{"compound": "IrRhZnGa", "space_group": "F-43m", "method": "SCAN+rVV10", "volume per atom [Å³/atom]": 13.1}
{"compound": "Ga4GeO4", "space_group": "Cmc21", "method": "r2SCAN meta-GGA", "volume per atom [Å³/atom]": 16.9}
{"compound": "La2PAs", "space_group": "P4/mmm", "method": "r2SCAN meta-GGA", "volume per atom [Å³/atom]": 28.8}
{"compound": "BaMgAg2Al", "space_group": "I-4m2", "system": "+1% uniaxial strain along [110]", "method": "DFT (PBEsol)", "volume per atom [Å³/atom]": 24.2}
{"compound": "Ga4B3N7", "space_group": "R3m", "method": "r2SCAN meta-GGA", "volume per atom [Å³/atom]": 9.0}
{"compound": "LiIrNiGa", "space_group": "F-43m", "method": "r2SCAN-L", "volume per atom [Å³/atom]": 12.3}
{"compound": "CdS", "space_group": "R3m", "system": "+1.5% uniaxial strain along [1-100]", "measured": "unstrained CdS (F-43m): volume 24.81 Å³/atom (diffraction)", "method": "DFT-LDA", "volume per atom [Å³/atom]": 23.7}
{"compound": "SnC2O4", "space_group": "C2/c", "method": "rev-vdW-DF2", "volume per atom [Å³/atom]": 13.5}
{"compound": "MnNi5Ga6", "space_group": "Immm", "system": "+1% biaxial strain in the (001) plane", "method": "DFT (PBEsol)", "remark": "not the ground state", "volume per atom [Å³/atom]": 12.1}
{"compound": "CdZnS2", "space_group": "P3m1", "method": "DFT-LDA", "volume per atom [Å³/atom]": 21.4}
{"compound": "In2HfBr2I4", "space_group": "C2/m", "system": "-3% biaxial strain in the (100) plane", "method": "r2SCAN meta-GGA", "volume per atom [Å³/atom]": 37.2}
{"compound": "Pb6SSe4Te", "space_group": "P3m1", "system": "+1.2% biaxial strain in the (0001) plane", "method": "DFT (PBEsol)", "volume per atom [Å³/atom]": 29.1}
{"compound": "coesite (SiO2)", "system": "-0.8% uniaxial strain along [001]", "measured": "unstrained SiO2 (C2/c): volume 11.39 Å³/atom (diffraction)", "method": "non-SCC DFTB (tight binding)", "volume per atom [Å³/atom]": 11.0}
{"compound": "InGaBi2", "space_group": "I-42d", "system": "+1.2% biaxial strain in the (001) plane", "method": "DFT (PBEsol)", "volume per atom [Å³/atom]": 34.8}
{"compound": "Ge2Sn7C", "space_group": "Imm2", "method": "DFT (PBEsol)", "volume per atom [Å³/atom]": 28.1}
{"compound": "Ca3Y", "space_group": "P4/nmm", "method": "r2SCAN meta-GGA", "volume per atom [Å³/atom]": 40.4}
{"compound": "Ir4Bi4TeS3", "space_group": "R3", "method": "MACE-MPA-0+D3(BJ) (machine-learned potential)", "volume per atom [Å³/atom]": 20.5}
{"compound": "chalcopyrite MgSiP2", "space_group": "I-42d", "measured": "volume 20.65 Å³/atom (diffraction)", "method": "DFT (PBEsol)", "volume per atom [Å³/atom]": 20.7}
{"compound": "Na2Bi2O2SSe", "space_group": "Cm", "method": "r2SCAN meta-GGA", "volume per atom [Å³/atom]": 19.5}
{"compound": "C3H6N10O3", "space_group": "P1", "measured": "volume 9.53 Å³/atom (296 K, diffraction)", "method": "r2SCAN+D3(BJ)", "volume per atom [Å³/atom]": 9.2}
{"compound": "In4Se3S", "space_group": "P3m1", "method": "PET-OMat-S+D3(BJ) (machine-learned potential)", "volume per atom [Å³/atom]": 28.5}
{"compound": "Au2HgSiSe4", "space_group": "I-42m", "method": "HSE06 hybrid DFT", "volume per atom [Å³/atom]": 25.4}
{"compound": "Mg5ZnS2Te4", "space_group": "Cm", "method": "r2SCAN meta-GGA", "volume per atom [Å³/atom]": 28.8}
{"compound": "Pb2ZnO2Cl2", "space_group": "C2/m", "method": "rev-vdW-DF2", "volume per atom [Å³/atom]": 20.2}
{"compound": "Fe5GaAl2", "space_group": "I4/mmm", "method": "PET-OMat-S (machine-learned potential)", "volume per atom [Å³/atom]": 11.8}
{"compound": "C10H4Cl5NO2S", "space_group": "P-1", "system": "-3% uniaxial strain along [001]", "measured": "unstrained C10H4Cl5NO2S (P-1): volume 15.86 Å³/atom (294 K, diffraction)", "method": "HSE06+D3(BJ)", "volume per atom [Å³/atom]": 15.2}
{"compound": "Sc2FeAl4Ge2", "space_group": "I4/mmm", "method": "MACE-MPA-0 (machine-learned potential)", "volume per atom [Å³/atom]": 17.2}
{"compound": "Ba6Se4S", "space_group": "C2/m", "system": "-1% biaxial strain in the (100) plane", "method": "r2SCAN meta-GGA", "volume per atom [Å³/atom]": 38.8}
{"compound": "MgVN2", "space_group": "R-3m", "system": "spins alternating (10-11) planes", "method": "r2SCAN meta-GGA", "volume per atom [Å³/atom]": 9.1}
{"compound": "Cu4Rh", "space_group": "I4/m", "method": "DFT (PBEsol)", "volume per atom [Å³/atom]": 11.9}
{"compound": "Sn2CdO2I2", "space_group": "C2/m", "method": "r2SCAN+rVV10", "volume per atom [Å³/atom]": 24.9}
{"compound": "B2Br3I3", "space_group": "Pm", "system": "at 4 GPa", "method": "vdW-DF3-opt1", "volume per atom [Å³/atom]": 26.5}